BaCa2O3 in P-3m1, no. 164
functional: r2SCAN meta-GGA
ΔHf: -2.98 eV/atom

MgCd2O3 in Cmc21
functional: r2SCAN meta-GGA
a-axis lattice thermal conductivity at 300 K (r2SCAN, phonon BTE): 6.72 W/m·K
κ_lat,b (300 K, BTE, r2SCAN): 8.37 W/m·K
r2SCAN BTE lattice thermal conductivity along c at 300 K: 11.26 W/m·K
MFP below which phonons contribute 50% of κ_lat at 300 K (r²SCAN, BTE): 73.4 nm
lattice contribution to the thermal conductivity at 300 K (directional average, single isotope per element, r2SCAN + BTE): 9.02 W/m·K
four-phonon contribution to the total scattering rate of heat-carrying phonons at 300 K (BTE, r2SCAN): 10.3 %

Zn2GeS4 in I-42m, no. 121
functional: r²SCAN+rVV10
a-axis lattice thermal conductivity at 300 K (r2SCAN, phonon BTE): 10.05 W/m·K
κ_lat,b (300 K, BTE, r2SCAN): 10.05 W/m·K
r2SCAN BTE lattice thermal conductivity along c at 300 K: 16.76 W/m·K
MFP below which phonons contribute 50% of κ_lat at 300 K (r²SCAN, BTE): 147.4 nm
lattice contribution to the thermal conductivity at 300 K (directional average, single isotope per element, r2SCAN + BTE): 12.86 W/m·K
four-phonon contribution to the total scattering rate of heat-carrying phonons at 300 K (BTE, r2SCAN): 9.6 %

HfNi12Zn3 in Im-3m, no. 229
functional: r2SCAN meta-GGA
modulus of elasticity in shear: 85 GPa
Young's modulus of elasticity: 222 GPa

PtGaO4 in I41md
functional: r²SCAN, harmonic
maximum phonon energy ħω_max (r²SCAN): 754 cm^-1
r2SCAN minimum phonon frequency ω_min over cell-doubling modes (< 0 if imaginary): 94 cm^-1
upper edge divided by lower edge of the lowest-frequency gap in the r2SCAN phonon spectrum (set to 1 without a gap): 1.3
harmonic vibrational heat capacity per unit volume at 298 K calculated with r2SCAN: 2.855 MJ/(m³·K)

Ti2NbSb in P4/mmm, no. 123
functional: r2SCAN meta-GGA
remark: the magnetic order is undecided
magnetization M: 0.06 μ_B/atom

MgFe2Mo2O8Cl2 in C2/m, no. 12
functional: HSE06 hybrid DFT
calculated bandgap: 2.54 eV

Aurivillius-phase Bi2W2O9 in Pbcn, no. 60
functional: r²SCANh
high-frequency dielectric constant ε∞: 5.27
lowest zone-centre optical mode frequency: 28 cm^-1
highest Γ-point phonon frequency including LO–TO splitting: 1047 cm^-1

Zn2TeS(0 0 1) slab in I-42d, no. 122
functional: r²SCAN+rVV10
specific surface energy: 0.67 J m-2

NbVB3 in Cmcm, no. 63
functional: r2SCAN meta-GGA
bulk elastic modulus: 292 GPa

AuSiP in R3m
functional: HSE06+D3
mean atomic volume: 19.4 Å^3/atom

Zn2PbSiAs4 in I-4, no. 82, temperature: 900, bands: hse06, carriers: holes, doping: 19
functional: r²SCAN's bands fitted to HSE06's (with spin-orbit coupling)
HSE06+SOC band gap of the bands used: 0.59 eV

LaPt8As2 in C2/m, no. 12
functional: anisotropic Eliashberg theory in r²SCAN
anisotropic Migdal–Eliashberg critical temperature Tc calculated with r²SCAN: 0.1 K

Ti2V3C4 in C2/m
functional: r2SCAN meta-GGA
ρ: 5.33 g/cm³
decomposition energy ΔEd (compound minus competing phases): 43 meV per atom
cohesion energy: 6.73 eV/atom
density of states at the Fermi energy: 0.42 per eV per atom

Ruddlesden-Popper Sr3Cr2O7 in I4/mmm, no. 139
functional: r2SCAN meta-GGA
ρ: 5.47 g/cm³
decomposition energy ΔEd (compound minus competing phases): 10 meV per atom
cohesion energy: 5.44 eV/atom
density of states at the Fermi energy: 0.41 per eV per atom

Sc2TeI2(0001) slab in R-3m, no. 166
functional: r²SCAN+rVV10
electron work function: 3.66 eV

Fe5O(PO4)3 in P21/m, no. 11
functional: r²SCAN+U
modulus of elasticity in shear: 36 GPa
Young's modulus of elasticity: 96 GPa

MgMo2O4 in F-43m, no. 216, temperature: 300
functional: r2SCAN meta-GGA
maximum directional lattice thermal conductivity at 300 K from the Boltzmann transport equation with r2SCAN: 11.12 W/m·K
lattice contribution to the thermal conductivity at 300 K (directional average, single isotope per element, r2SCAN + BTE): 11.46 W/m·K
four-phonon contribution to the total scattering rate of heat-carrying phonons at 300 K (BTE, r2SCAN): 3.1 %
MFP below which phonons contribute 50% of κ_lat at 300 K (r²SCAN, BTE): 85.1 nm
a-axis lattice thermal conductivity at 300 K (r2SCAN, phonon BTE): 11.12 W/m·K
κ_lat,b (300 K, BTE, r2SCAN): 11.12 W/m·K

Sc5Ag3(0 0 1) slab in P4/mmm, no. 123
functional: r2SCAN meta-GGA
specific surface energy: 1.30 J m-2

InGeTe in R-3m
functional: vdW-DF3-opt2
mean atomic volume: 31.4 Å^3/atom

LiMg3Zn(0 1 0) slab in Cmcm, no. 63
functional: r2SCAN meta-GGA
specific surface energy: 0.80 J m-2

LiSn4Se5 in C2/m, no. 12
functional: r²SCAN+rVV10
mean atomic volume: 25.1 Å^3/atom

AgMg2AlSe4 in I-42m, no. 121
functional: r2SCAN meta-GGA
maximum directional lattice thermal conductivity at 300 K from the Boltzmann transport equation with r2SCAN: 2.74 W/m·K
lattice contribution to the thermal conductivity at 300 K (directional average, single isotope per element, r2SCAN + BTE): 2.75 W/m·K
four-phonon contribution to the total scattering rate of heat-carrying phonons at 300 K (BTE, r2SCAN): 24.5 %
MFP below which phonons contribute 50% of κ_lat at 300 K (r²SCAN, BTE): 81.0 nm
a-axis lattice thermal conductivity at 300 K (r2SCAN, phonon BTE): 2.74 W/m·K
κ_lat,b (300 K, BTE, r2SCAN): 2.74 W/m·K

Zr2TlC MAX phase
functional: Meep, on r²SCAN
wire grid polarizer contrast ratio at 365 nm: 25.8 dB
transmission of the wire grid at 365 nm: 65 %

Ca4CdSe5 in R3m, no. 160, temperature: 300
functional: Boltzmann equation in PET-MAD, on a structure that the potential relaxed and DFT didn't
orientationally averaged κph at T = 300 K from the BTE with MLIP force constants: 3.61 W/m·K
largest principal value of the lattice thermal conductivity tensor at 300 K (machine learning interatomic potential, phonon BTE): 4.35 W/m·K
MLIP-BTE phonon thermal conductivity at 300 K, minimised over all directions: 2.14 W/m·K
ratio of κL along the most conductive direction to that along the least conductive at 300 K (Boltzmann transport, ML interatomic potential): 2.03
orientation-averaged phonon thermal conductivity at 300 K excluding phonon-isotope scattering (BTE with MLIP force constants): 3.70 W/m·K
average phonon broadening relative to mode frequency at 300 K from the BTE with a machine-learning force field: 1.57 %

SbSiTe3 in R-3, no. 148
functional: r2SCAN meta-GGA
ΔHf: -0.15 eV/atom

Ta6Cu8Be15(2 1 1) slab in Fm-3m, no. 225
functional: r2SCAN meta-GGA
specific surface energy: 2.88 J m-2

CdIn2GeN4 in I-42m
functional: Boltzmann equation in r²SCAN
off-diagonal share of the lattice thermal conductivity at 300 K from r2SCAN Boltzmann transport: 0.33 %
κL anisotropy (max/min) at 300 K from the r²SCAN phonon BTE: 1.12
minimum over directions of the r2SCAN lattice thermal conductivity (LTC) at 300 K: 33.2 W/m·K
mean fractional phonon linewidth at T = 300 K from r²SCAN Boltzmann transport calculations: 0.54 %
Tr(κL)/3 at 300 K from DFT (r2SCAN) and the Boltzmann transport equation: 35.94 W/m·K

Hf2NbMn3 in Amm2, no. 38
functional: r2SCAN meta-GGA
ρ: 10.08 g/cm³
decomposition energy ΔEd (compound minus competing phases): 45 meV per atom
cohesion energy: 4.91 eV/atom
density of states at the Fermi energy: 0.87 per eV per atom

Zr3SnO8 in P2, no. 3
functional: r2SCAN meta-GGA
modulus of elasticity in shear: 64 GPa
Young's modulus of elasticity: 169 GPa

Cu2HgO4 in I41/a, no. 88
functional: r²SCAN with the gap of HSE06, with independent particles
thin-film extinction coefficient (k) at λ = 248 nm: 1.50
film n at 248 nm: 1.73

rutile GeO2 in P42/mnm
functional: r2SCAN meta-GGA
ΔHf: -1.82 eV/atom
experiment: formation enthalpy = -580.1 kJ/mol (298.15 K)